DFT results

| Crystal | Space group | Case | Method | Remark | Result | lab value |
|---|---|---|---|---|---|---|
| CaMg14Nb | P-6m2, no. 187 | - | WC | - | N(E) within ~0.4 eV of EF 0.607 states/eV per atom | - |
| Al2SeS | - | two-dimensional crystal | PET-OMAD-S (machine-learned potential) | - | mean in-plane stiffness (2D Young's modulus) 72.51 N/m | - |
| Cu3Au-type Pt3Mn | - | - | r2SCAN | - | net spin moment 1.16 Bohr magnetons per atom | saturation moment per atom = 1.01 μB |
| MgMn2S4 | Fd-3m | -4.5% uniaxial strain along [110], other dimensions held | LDA | - | calculated energy gap 0.00 eV | - |
| CrNbS4 | P-6m2, no. 187 | biaxially strained by -1% in the (0001) plane | rVV10 | doubtful | volume per atom 18.0 A^3/atom | - |
| Si5C3 | Pm | at 6 GPa | r2SCAN | - | a-axis lattice constant 4.932 Å; cell parameter along the b axis 2.726 Å; c lattice constant 6.843 Å; theoretical density 3.266 g/cm^3; mean nearest-neighbour distance 1.832 Å; shortest center-to-vertex distance in the Si coordination polyhedron 1.827 Å | - |
| BaPbTi2O6 | P4/mmm, no. 123 | - | r2SCAN | - | calculated energy gap 2.23 eV | - |
| VNbO4 | P-42_1m, no. 113 | AFM stacking of FM (100) layers | rSCAN | doubtful | N(E) within ~0.4 eV of EF 0.453 states/eV per atom | - |
| La3Ta2N3O4 | I-4m2, no. 119 | - | PBEsol | - | N(E) within ~0.4 eV of EF 0.259 states/eV per atom | - |
| GaVC2 | P3m1, no. 156 | - | PBE | - | volume per atom 12.2 A^3/atom | - |
| NiFe | R-3m, no. 166 | - | PBE | - | net spin moment 1.61 Bohr magnetons per atom | Fe0.5Ni0.5 (alloy, Fm-3m): saturation moment per atom = 1.56 μB (single crystal, 300 K, disordered, volume magnetization) |
| AgCu3Ni2Sn2 | R3m, no. 160 | - | PBEsol | - | N(E) within ~0.2 eV of EF 0.402 states/eV per atom | - |
| CsKSiF6 | F-43m | - | PBEsol | - | volume per atom 17.3 A^3/atom | - |
| Cd5Se4Te | I-4m2, no. 119 | - | Stillinger-Weber (force field) | - | min. optical phonon freq. at Γ (imag. as negative) 49.13 cm^-1 | - |
| YIn2Cu3O6 | C2/m, no. 12 | - | PBEsol | - | formation energy per atom -1.57 eV/atom | - |
| Al2AsBi | P3m1, no. 156 | - | PET-MAD-S 1.6 (machine-learned potential) | - | volume per atom 27.4 A^3/atom | - |